Simulation summary

YTl in P4/mmm | r2SCAN meta-GGA | atomic volume: 26.9 Å³/atom; vs measured: YTl (Pm-3m): volume 26.39 Å³/atom (diffraction)
Th<sub>2</sub>GeO<sub>6</sub> in Ccce | DFT (PBEsol) | net magnetization: 0.00 μB/atom
hexagonal Rb3Sb in P63/mmc | HSE06 with spin-orbit coupling | computed energy band gap: 0.60 eV; vs measured: Rb3Sb (cubic, Li3Bi type, Fm-3m): band gap 1.0 eV (p-type)
Ba<sub>2</sub>CuO<sub>2</sub>Cl in R-3m | HSE06 hybrid DFT | computed minimum direct band gap: 3.88 eV